DFT results

B1 YSb
functional: HSE
cell volume per atom: 29.6 Å^3/atom
measured: volume = 29.28 Å³/atom (diffraction)

NaHgF3 (R3c), neutral Na vacancy, 40-atom cell, from the pure elements
functional: r²SCAN+D4
formation enthalpy: 6.14 eV

SbSeCl (P21/m), neutral Se-on-Sb antisite defect, 24 atoms per supercell
functional: rev-vdW-DF2
remark: doubtful: the moment doesn't fit the electron count, so bands are partly filled on this k-mesh
net spin magnetisation per cell: 0.703 μB
maximum site-projected spin moment: 0.170 μB

Pt4Co5 (I4/mmm)
functional: MEAM (force field)
bulk elastic modulus: 231 GPa

NiNbAs (Pnma)
functional: r²SCAN
lattice parameter a: 6.313 Å
b-axis lattice constant: 3.698 Å
lattice constant c: 7.264 Å
volumetric mass density: 8.874 g/cm3
mean nearest-neighbour (NN) spacing: 2.456 Å
shortest interatomic distance: 2.343 Å

InPdTiZr(110) slab (P4mm), film thickness 6.4 Å
functional: HSE
remark: doubtful: it includes the strain energy of another functional's geometry
surface energy σ: 1.36 J/m2

IrKCs2H6 (Fm-3m)
functional: LDA
one-third of the trace of the high-frequency dielectric tensor: 3.694
n∞ (orientational average): 1.922
Δn (ne − no): 0.000

Ga3FeSc4 (P4/mmm)
functional: HSE
density of states within about 0.2 eV of the Fermi energy: 0.242 states/eV per atom

CuNi (P63/mmc)
functional: r²SCAN
cell volume per atom: 10.9 Å^3/atom

CsI2Br (Pnma), (001) surface, 9.7 Å film
functional: GGA-PBEsol
ionization potential: 6.00 eV

BaPtAl2 (Cmcm), neutral Ba vacancy, 32-atom cell
functional: r²SCAN+SOC
density of states within about 0.4 eV of the Fermi energy: 0.468 states/eV per atom

Y2Rh5P2 (P4/mmm), neutral H interstitial, 36-atom cell, from the pure elements
functional: r²SCAN
formation enthalpy: -0.07 eV